Calculated properties

Task: estimate the HISS result for a cobalt-on-silicon substitution (next to 2 Si and 6 Zr) in zirconium silicide ZrSi2 (space group C2/c) (sublattice concentration 1/20).
Answer: density of states within about 0.4 eV of the Fermi energy 0.172 states/eV per atom, spin polarization around the Fermi energy 0.31 %, cell spin magnetic moment 1.919 Bohr magnetons and highest spin magnetic moment among all atomic sites 1.871 Bohr magnetons

Task: estimate the GGA-PBEsol result for MgSnP2O8 (space group C2/m).
Answer: atomic volume 11.5 Å³/atom

Task: estimate the r²SCAN+rVV10 result for a zinc-on-cobalt substitution (site 1 of 2) in C14 TaCo2 (space group P6_3/mmc) (sublattice concentration 1/24).
Answer: density of states within about 0.4 eV of the Fermi energy 1.192 states/eV per atom, spin polarization around the Fermi energy -13.88 %, cell spin magnetic moment 36.91 Bohr magnetons and highest spin magnetic moment among all atomic sites 1.677 Bohr magnetons

Q: What does HSE06 give for ZnTeO3 (space group Pnma)?
A: The atomic volume is 12.3 Å³/atom.
In experiments on ZnTeO3 (Pbca), the volume is 14.46 Å³/atom (diffraction).

Task: estimate the r²SCAN+SOC result for a mercury-on-aluminum substitution (next to 12 Al) in Ag-Cu-Al compound AgCu2Al4 (space group R-3m) (sublattice concentration 1/16).
Answer: density of states within about 0.4 eV of the Fermi energy 0.261 states/eV per atom

Task: estimate the MACE-MPA-0 (machine-learned potential) result for the Sc-Ir-Co-Ni compound Sc4IrCoNi2 (space group R-3m).
Answer: frequency of the lowest Γ-point optical mode (negative values denote imaginary frequencies) 96.36 cm-1

Task: estimate the GGA-PBEsol result for a two-dimensional structure of Pt2SSe3 (remark: doubtful).
Answer: CBM depth below vacuum 4.56 eV

Q: What does LDA give for the (11-20) surface of C40 NbSi2 (space group P6422) (8.7 Å film) (remark: doubtful: it includes the strain energy of another functional's geometry)?
A: The E_surf is 2.41 J/m².